First-principles data

formula  space group  system  functional  result  experiment
Al1 Ge1 H1 Sr1  P3m1  -  GGA-PBEsol  lattice constant a 4.232 Å; cell parameter along the c axis 4.840 Å; density 4.164 g cm⁻³; average nearest-neighbor distance 2.122 Å  a = 4.242 Å (295 K, powder X-ray diffraction)
NiAs-type PtSn  P63/mmc  -  r²SCAN  lattice constant a 4.141 Å; cell parameter along the c axis 5.481 Å; density 12.80 g cm⁻³; average nearest-neighbor distance 2.748 Å  a = 4.1, c = 5.42 Å (NiAs type), density = 13.18 g/cm³ (niggliite, nickeline group)
ordered W0.25Mo0.75S2  Imm2  +0.75% [100] uniaxial strain  PBE+D3(BJ)  lattice constant a 3.173 Å; unit-cell parameter b 24.14 Å; cell parameter along the c axis 5.447 Å; density 5.795 g cm⁻³; average nearest-neighbor distance 2.399 Å; shortest S–neighbor distance in the first coordination shell 2.397 Å  -
Cu1 Ga1 O8 W2  P2  -  GGA-PBEsol  lattice constant a 4.602 Å; unit-cell parameter b 5.636 Å; cell parameter along the c axis 4.938 Å; density 8.155 g cm⁻³; average nearest-neighbor distance 1.891 Å; lattice angle β of the conventional cell 90.72 degrees  -
CoNiSi2  Pmn21  -1% biaxial strain in the (100) plane  GGA-PBE  lattice constant a 3.214 Å; unit-cell parameter b 5.169 Å; cell parameter along the c axis 5.743 Å; density 6.050 g cm⁻³; average nearest-neighbor distance 2.274 Å; shortest Co–neighbor distance in the first coordination shell 2.288 Å  -
LaTiSi2  Pmn21  +0.5% biaxial strain in the (001) plane  GGA-PBE  lattice constant a 3.790 Å; unit-cell parameter b 7.799 Å; cell parameter along the c axis 5.406 Å; density 5.049 g cm⁻³; average nearest-neighbor distance 2.642 Å; shortest La–neighbor distance in the first coordination shell 2.982 Å  -
Al4 S1 Se1 Te2  P3m1  (0001) in-plane biaxial strain of +3%  PBE+D3(BJ)  lattice constant a 3.972 Å; cell parameter along the c axis 16.21 Å; density 3.556 g cm⁻³; average nearest-neighbor distance 2.543 Å; shortest Se–neighbor distance in the first coordination shell 2.525 Å; longest Se–X distance (X = first-shell neighbor) 2.525 Å  -
WAg  Cmmm  -  GGA-PBEsol  lattice constant a 3.027 Å; unit-cell parameter b 4.384 Å; cell parameter along the c axis 4.853 Å; density 15.04 g cm⁻³; average nearest-neighbor distance 2.664 Å  -
cesium dichloroiodate (CsICl2)  R-3m  -  LDA  lattice constant a 6.002 Å; cell parameter along the c axis 12.00 Å; density 4.398 g cm⁻³; average nearest-neighbor distance 2.763 Å  a = 6.328, c = 12.216 Å (CsCl2I type, 299 K), density = 3.86 g/cm³
F1 Li2 N1  P-6m2  -  GGA-PBEsol  lattice constant a 3.016 Å; cell parameter along the c axis 8.917 Å; density 2.216 g cm⁻³; average nearest-neighbor distance 1.860 Å; shortest F–neighbor distance in the first coordination shell 2.079 Å; longest F–X distance (X = first-shell neighbor) 2.147 Å  -
In3As2Sb  I-4m2  -  GGA-PBEsol  lattice constant a 4.417 Å; cell parameter along the c axis 18.64 Å; density 5.628 g cm⁻³; average nearest-neighbor distance 2.680 Å  -
olivine lithium cobalt arsenate  -  -  PBE+U  lattice constant a 10.73 Å; unit-cell parameter b 5.970 Å; cell parameter along the c axis 4.938 Å  a = 10.461, b = 5.997, c = 4.887 Å (powder XRD, on the paper's own axes)
ordered Ge0.2Si0.8C  P3m1  -  GGA-PBEsol  lattice constant a 3.108 Å; cell parameter along the c axis 12.73 Å; density 3.820 g cm⁻³; average nearest-neighbor distance 1.893 Å; shortest C–neighbor distance in the first coordination shell 1.884 Å; longest C–X distance (X = first-shell neighbor) 1.987 Å  -
Al1 As2 Cu1 Pb1  Pmmm  -  GGA-PBE  lattice constant a 3.611 Å; unit-cell parameter b 5.150 Å; cell parameter along the c axis 7.158 Å; density 5.583 g cm⁻³; average nearest-neighbor distance 2.653 Å  -
indium(II) telluride (InTe)  Fm-3m  -  GGA-PBEsol  lattice constant a 6.157 Å; density 6.899 g cm⁻³; average nearest-neighbor distance 3.079 Å  a = 6.154 Å (NaCl type, metastable, retained from high pressure, X-ray powder diffraction); InTe (I4/mcm): density = 6.29 g/cm³ (298 K)
Cr1 O6 Sr2 Ti1  P4/mmm  -  GGA-PBE  lattice constant a 3.890 Å; cell parameter along the c axis 7.807 Å; density 5.215 g cm⁻³; average nearest-neighbor distance 2.097 Å; shortest Cr–neighbor distance in the first coordination shell 1.924 Å; longest Cr–X distance (X = first-shell neighbor) 1.945 Å  -
monoclinic indium(II) selenide  -  -  r2SCAN+D3(BJ)  lattice constant a 11.72 Å; unit-cell parameter b 4.103 Å; cell parameter along the c axis 4.761 Å; density 5.991 g cm⁻³; average nearest-neighbor distance 2.677 Å; lattice angle β of the conventional cell 110.3 degrees  InSe (phase not stated): density = 5.55 g/cm³
ordered Sn0.5Ge0.5Te2  Cmc21  (010) in-plane biaxial strain of +1.5%  rev-vdW-DF2  lattice constant a 4.324 Å; unit-cell parameter b 14.35 Å; cell parameter along the c axis 12.12 Å; density 6.196 g cm⁻³; average nearest-neighbor distance 2.822 Å; shortest Sn–neighbor distance in the first coordination shell 2.929 Å  -
BaPbHf2O6  P4/mmm  -0.8% biaxial strain in the (001) plane  GGA-PBEsol  lattice constant a 4.099 Å; cell parameter along the c axis 8.293 Å; density 9.505 g cm⁻³; average nearest-neighbor distance 2.224 Å; shortest O–neighbor distance in the first coordination shell 2.049 Å; longest O–X distance (X = first-shell neighbor) 2.095 Å  -
Co2 Pt3 Si10  I4/mmm  (001) in-plane biaxial strain of -1.2%  r²SCAN  lattice constant a 3.814 Å; cell parameter along the c axis 29.51 Å; density 7.613 g cm⁻³; average nearest-neighbor distance 2.366 Å; shortest Si–neighbor distance in the first coordination shell 2.303 Å; longest Si–X distance (X = first-shell neighbor) 2.697 Å  -
Co3 Fe1 Mn1 Ni3  P-4m2  (001) in-plane biaxial strain of +1.2%  GGA-PBEsol  lattice constant a 3.553 Å; cell parameter along the c axis 6.776 Å; density 8.999 g cm⁻³; average nearest-neighbor distance 2.441 Å; shortest Ni–neighbor distance in the first coordination shell 2.449 Å; longest Ni–X distance (X = first-shell neighbor) 2.513 Å  -
N3 Nb2 Ti1  C2/m  (001) in-plane biaxial strain of +0.5%  GGA-PBEsol  lattice constant a 10.24 Å; unit-cell parameter b 3.055 Å; cell parameter along the c axis 8.646 Å; density 7.505 g cm⁻³; average nearest-neighbor distance 2.132 Å; shortest Ti–neighbor distance in the first coordination shell 2.104 Å  -
H1 La1 O1  Fddd  at 6 GPa  GGA-PBE  lattice constant a 7.512 Å; unit-cell parameter b 9.241 Å; cell parameter along the c axis 11.39 Å; density 5.240 g cm⁻³; average nearest-neighbor distance 2.346 Å; shortest H–neighbor distance in the first coordination shell 2.338 Å  -
InGaSb2  P4/mmm  -  r²SCAN  lattice constant a 3.824 Å; cell parameter along the c axis 7.023 Å; density 6.921 g cm⁻³; average nearest-neighbor distance 3.102 Å  -
Bi2 Hg1 O6 Ti1  P4mm  at 6 GPa  PBE+D3(BJ)  lattice constant a 5.242 Å; cell parameter along the c axis 5.158 Å; density 8.932 g cm⁻³; average nearest-neighbor distance 1.993 Å; shortest O–neighbor distance in the first coordination shell 1.793 Å; longest O–X distance (X = first-shell neighbor) 2.043 Å  -
ZnIn2Te4  I-4  at 3 GPa  GGA-PBEsol  lattice constant a 5.951 Å; cell parameter along the c axis 11.93 Å; density 6.331 g cm⁻³; average nearest-neighbor distance 2.652 Å; shortest Zn–neighbor distance in the first coordination shell 2.603 Å; longest Zn–X distance (X = first-shell neighbor) 2.603 Å  ZnIn2Te4 (defect chalcopyrite, I-4) at ambient pressure: a = 6.122, c = 12.24 Å (298 K), density = 5.83 g/cm³
ordered Sn0.5Ge0.5O2  Cmmm  -  GGA-PBEsol  lattice constant a 6.456 Å; unit-cell parameter b 6.560 Å; cell parameter along the c axis 3.054 Å; density 6.557 g cm⁻³; average nearest-neighbor distance 1.932 Å; shortest Sn–neighbor distance in the first coordination shell 2.029 Å  -
ordered Zr0.25Ti0.75Si  Pm  (001) in-plane biaxial strain of +1.5%  GGA-PBEsol  lattice constant a 5.132 Å; unit-cell parameter b 3.716 Å; cell parameter along the c axis 6.513 Å; density 4.642 g cm⁻³; average nearest-neighbor distance 2.518 Å; shortest Si–neighbor distance in the first coordination shell 2.424 Å  -
PtNiGeSi  Pm  -2% biaxial strain in the (100) plane  GGA-PBEsol  lattice constant a 5.599 Å; unit-cell parameter b 3.404 Å; cell parameter along the c axis 5.758 Å; density 10.73 g cm⁻³; average nearest-neighbor distance 2.339 Å; shortest Pt–neighbor distance in the first coordination shell 2.372 Å  -
GaAl2Sb3  Cc  -  GGA-PBEsol  lattice constant a 7.533 Å; unit-cell parameter b 13.05 Å; cell parameter along the c axis 7.532 Å; density 4.652 g cm⁻³; average nearest-neighbor distance 2.656 Å; lattice angle β of the conventional cell 109.4 degrees  -
N2 Nb1 Zr1  Imma  -0.5% [100] uniaxial strain  r²SCAN  lattice constant a 6.336 Å; unit-cell parameter b 8.997 Å; cell parameter along the c axis 6.371 Å; density 7.760 g cm⁻³; average nearest-neighbor distance 2.241 Å; shortest Nb–neighbor distance in the first coordination shell 2.232 Å  -
Bi2 Mg1 O6 Ti1  R-3  -  GGA-PBEsol  lattice constant a 5.636 Å; cell parameter along the c axis 13.33 Å; density 7.965 g cm⁻³; average nearest-neighbor distance 2.057 Å; shortest Ti–neighbor distance in the first coordination shell 1.963 Å; longest Ti–X distance (X = first-shell neighbor) 1.963 Å  -